{"formula": "Ti3Zr2N5", "sg": "C2/m", "case": "-2.4% uniaxial strain along [001]", "xc": "SevenNet-l3i5 (machine-learned potential)", "volume [Å3/atom]": 10.6}
{"formula": "MgGeO3", "sg": "R32", "case": "-1.6% biaxial strain in the (11-20) plane", "xc": "mBJ", "remark": "doubtful", "hole eff. mass (directional harmonic avg.) [m_e]": 3.106}
{"formula": "wurtzite InAs", "sg": "P63mc", "case": "at 2 GPa", "xc": "PET-MAD-S 1.6 (machine-learned potential)", "volume [Å3/atom]": 27.5, "measured": "InAs (F-43m) at ambient pressure: volume = 27.79 Å³/atom (diffraction)"}
{"formula": "Cu2NF", "sg": "P-4m2", "xc": "PET-MAD-S 1.6 (machine-learned potential)", "remark": "without LO-TO splitting", "top zone-centre optical mode [cm^-1]": 662}
{"formula": "Sn2S3Se", "sg": "P3m1", "case": "at 0.5 GPa", "xc": "GW (G0W0 from PBE)", "calculated E_gap [eV]": 1.18}
{"formula": "Ti3Nb3C4", "sg": "P3m1", "xc": "r2SCAN", "density of states within about 0.2 eV of the Fermi energy [states/eV per atom]": 0.652}
{"formula": "NiCo7Fe8", "sg": "P4/mmm", "xc": "EAM (force field)", "remark": "without LO-TO splitting", "top zone-centre optical mode [cm^-1]": 287}
{"formula": "CoFeB", "sg": "Ima2", "case": "+3% biaxial strain in the (001) plane", "xc": "MACE-MPA-0 (machine-learned potential)", "ΔE vs. the undeformed cell [meV per atom]": 22.43, "avg. in-plane stress (+ = tension) [GPa]": 13.06}
{"formula": "SbIn3O6", "sg": "R3", "xc": "PBEsol", "hole eff. mass (directional harmonic avg.) [m_e]": 1.813}
{"formula": "GaSc3Cu2O8", "sg": "R-3m", "case": "-3% biaxial strain in the (11-20) plane", "xc": "MACE-MPA-0 (machine-learned potential)", "volume [Å3/atom]": 11.4}
{"formula": "AuSb2GaTe5", "sg": "P-3m1", "case": "P-3m1 order with 33% unlike pairs", "xc": "LAK", "remark": "doubtful: it includes the strain energy of another functional's geometry", "formation energy per atom [eV/atom]": -0.04}
{"formula": "Ba2ZrSnO6", "sg": "P4/mmm", "case": "P4/mmm order with 67% unlike pairs", "xc": "PET-OMat-S (machine-learned potential)", "volume [Å3/atom]": 14.9}
{"formula": "Zn3Cd2MgO6", "sg": "C222", "case": "+1% biaxial strain in the (010) plane", "xc": "PBEsol+D3", "calculated minimum direct band gap [eV]": 0.584}
{"formula": "ScSb2S4I", "sg": "P4/mmm", "xc": "r2SCAN", "formation energy per atom [eV/atom]": -0.68}
{"formula": "Al2GaInP4", "sg": "P3m1", "xc": "MACE-MPA-0 (machine-learned potential)", "volume [Å3/atom]": 22.2}
{"formula": "AlBiTiScO6", "sg": "R3", "case": "-1.6% biaxial strain in the (0001) plane", "xc": "PBEsol", "total magnetic moment per atom [μ_B/atom]": 0.07}
{"formula": "GeSi2", "sg": "Cm", "case": "+1% uniaxial strain along [010]", "xc": "Tersoff (force field)", "volume [Å3/atom]": 21.0}
{"formula": "δ-Al3Ni2", "sg": "P-3m1", "xc": "r2SCAN", "density of states within about 0.2 eV of the Fermi energy [states/eV per atom]": 0.234}
{"formula": "Hg4CdSe5", "sg": "I-4m2", "xc": "SCAN", "calculated E_gap [eV]": 0.00}
{"formula": "Heusler SnHfRu2", "sg": "Fm-3m", "xc": "MACE-MPA-0 (machine-learned potential)", "Voigt–Reuss–Hill shear modulus [GPa]": 107.0, "Young's modulus (Voigt–Reuss–Hill average) [GPa]": 276.4, "single-crystal elastic constant C11 [GPa]": 338.6, "single-crystal elastic constant C12 [GPa]": 162.5, "single-crystal elastic constant C44 [GPa]": 121.8, "Poisson's ratio (Voigt–Reuss–Hill average)": 0.292}
{"formula": "AlGa3O6", "sg": "Cm", "case": "-1.5% biaxial strain in the (001) plane, other dimensions held", "xc": "PBEsol", "calculated minimum direct band gap [eV]": 2.906, "measured": "Al0.5Ga1.5O3 (alloy, monoclinic beta, C2/m): band gap = 5.15 eV (film, XPS energy loss onset)"}
{"formula": "Al3InN4", "sg": "Cm", "case": "-1.5% uniaxial strain along [010]", "xc": "r2SCAN", "volume [Å3/atom]": 11.5}
{"formula": "InGa2Al2N5", "sg": "Cm", "xc": "r2SCAN", "electron effective mass [m_e]": 0.22}
{"formula": "Ga2Se3 (gallium sesquiselenide)", "sg": "P6_122", "case": "at 4.5 GPa", "xc": "HSE06@PBE", "calculated E_gap [eV]": 2.00, "measured": "Ga2Se3 (β, Cc) at ambient pressure: band gap = 1.98 eV (300 K, indirect, optical absorption)"}